| compound | space group | system | theory | remark | energy of formation [eV/atom] | experiment |
|---|---|---|---|---|---|---|
| trigonal Mo2C | P-3m1 | - | MACE-MPA-0 (machine-learned potential) | - | -0.09 | Mo2C (β, hexagonal, P63/mmc): formation enthalpy = -46 kJ/mol (298 K) |
| LN-type ZnSnO3 | - | - | RPA@r²SCAN | - | -1.83 | - |
| hexagonal Ti4GeC2P | P-6m2 | - | PET-OMat-S (machine-learned potential) | - | -0.94 | - |
| trigonal BaGaSb | P3m1 | - | PBEsol | - | -0.71 | - |
| ZnInPO | Pmc21 | - | BEEF-vdW | doubtful: it includes the strain energy of another functional's geometry | -0.72 | - |
| tetragonal MnPd2Pt2Ni3 | P4/nmm | (2,2) superlattice | PET-OMat-S (machine-learned potential) | - | -0.14 | - |
| orthorhombic BaPdAgBiSb | Pma2 | (2,2) superlattice | PBEsol | - | -0.64 | - |
| orthorhombic TiNbCo4 | Pmma | (2,2) superlattice | vdW-DF-cx | doubtful: it includes the strain energy of another functional's geometry | -0.27 | - |
| Cu2GeSe3 | Cc | - | PBEsol | - | -0.23 | formation enthalpy = -170 kJ/mol (at 298 K, by electromotive force measurements) |
| monoclinic ZrSnSi2O8 | P2/c | (2,2) superlattice | r2SCAN | - | -2.85 | - |
| hexagonal CeAuGe | P6_3mc | - | PET-OMat-S (machine-learned potential) | - | -0.76 | - |
| tetragonal Ca2Cu2BiSb | P-4m2 | (1,1) superlattice | PET-OMAD-S (machine-learned potential) | - | -0.57 | - |
| chalcopyrite AgGaS2 | - | - | HSE06 | - | -0.63 | formation enthalpy = -302.8 kJ/mol (298 K, EMF) |
| NaLiTi2S4 | P2/m | 1 + 1 superlattice | PBEsol | - | -1.46 | - |
| B2 MgLi | Pm-3m | - | HSE06 | - | -0.07 | - |
| orthorhombic Li4CaPbP2H2 | Amm2 | (1,1) superlattice | LDA | doubtful: it includes the strain energy of another functional's geometry | -0.57 | - |